First-principles data

Task: estimate the PET-OMat-S (machine-learned potential) result for CoNiGeSi in Pmn2$_{1}$, orthorhombic.
Answer: volume 13 Å³ per atom

Q: What does PBE+D3(BJ) give for hafnium(IV) sulfide in P6$_{3}$mc, hexagonal?
A: The hole mass (harmonic mean over directions) is 0.743 m_e.

Q: What does PBEsol give for thorium oxide sulfide in P4/nmm, tetragonal?
A: The density is 8.965 g/cm³, the mean distance to the nearest neighbour is 2.565 Å, the lattice constant a is 3.936 Å, the lattice constant c is 6.696 Å and the mean distance from the S site to its 13 nearest neighbours is 3.133 Å.
Experiment gives it a density of 8.78 g/cm³ (PbFCl type, X-ray density) and a = 3.95, c = 6.74 Å.

Q: What does PBEsol give for tausonite (strontium titanium trioxide) (+0.75% shear strain between [110] and [001])?
A: The theoretical smallest direct gap is 2.135 eV.
Experiment gives unstrained SrTiO3 (perovskite, Pm-3m) a smallest direct gap of 3.75 eV (ellipsometry).

Q: What does PBE give for Al$_{12}$As$_{9}$SbP$_{2}$ in Pm, monoclinic (+2.4% biaxial strain in the (010) plane, other dimensions held)?
A: The mean distance to the nearest neighbour is 2.490 Å, the shortest distance from P to its first shell of neighbours is 2.447 Å and the longest distance from P to its first shell of neighbours is 2.458 Å.

Q: What does PBEsol give for NaMgNdHg in F-43m, cubic (-2% uniaxial strain along [001]) (remark: not the ground state)?
A: The density of states within about 0.2 eV of the Fermi level is 2.362 states/eV per atom, the mean Fermi velocity is 1.209 10⁵ m/s, the spin polarisation near the Fermi level is 58.66 %, the largest spin moment on one atom is 3.285 μB, the energy relative to the unstrained cell is 0.577 meV/atom and the uniaxial stress, positive in tension is -0.317 GPa.

Task: estimate the HSE06@PBE result for AlB$_{5}$P$_{6}$ in Cm, monoclinic (+0.8% uniaxial strain along [100]).
Answer: theoretical band gap 1.8 eV

Q: What does PET-OMAD-S+D3(BJ) (machine-learned potential) give for bismuth(III) fluoride in Pnma, orthorhombic (+2% biaxial strain in the (001) plane)?
A: The energy relative to the unstrained cell is 4.814 meV/atom and the mean in-plane stress, positive in tension is 2.884 GPa.

Task: estimate the r²SCAN result for Hf$_{3}$W$_{3}$C$_{5}$ in Cm, monoclinic.
Answer: volume 12 Å³ per atom

Q: What does PBE+D3(BJ) give for ordered WS$_{1.25}$Te$_{0.75}$ in Cm, monoclinic (-3.6% biaxial strain in the (100) plane)?
A: The lattice constant a is 26.87 Å, the lattice constant b is 3.162 Å, the lattice constant c is 5.415 Å, the density is 9.344 g/cm³, the mean distance to the nearest neighbour is 2.464 Å and the shortest distance from W to its first shell of neighbours is 2.372 Å.

Q: What does EAM (force field) give for Fe$_{2}$PdNi in P4/mmm, tetragonal (+1.5% biaxial strain in the (001) plane)?
A: The energy relative to the unstrained cell is 1.707 meV/atom and the mean in-plane stress, positive in tension is 1.340 GPa.

Q: What does PBEsol give for CsRbPt$_{3}$S$_{4}$ in Fmm2, orthorhombic?
A: The volume is 26 Å³ per atom.

Q: What does PET-OMat-S (machine-learned potential) give for ordered Si$_{2.5}$Ge$_{0.5}$C$_{2}$ in Cm, monoclinic?
A: The bulk modulus is 157 GPa.

Task: estimate the rVV10 result for SiP in C2/m (on the lattice of GeP).
Answer: mean distance to the nearest neighbour 2.336 Å and mean distance from the Si site to its 4 nearest neighbours 2.359 Å

Q: What does PBE give for Mg$_{6}$SiSnGe in Imm2, orthorhombic (+1.6% biaxial strain in the (010) plane)?
A: The longest distance from Ge to its first shell of neighbours is 2.838 Å and the strain normal to the (010) plane is -0.808 %.

Q: What does GW (G0W0@PBE) give for lead metastannate in Amm2, orthorhombic?
A: The theoretical band gap is 2.5 eV.
Experiment gives PbSnO3 (Fd-3m) a band gap of 2.8 eV (powder, UV-vis diffuse reflectance).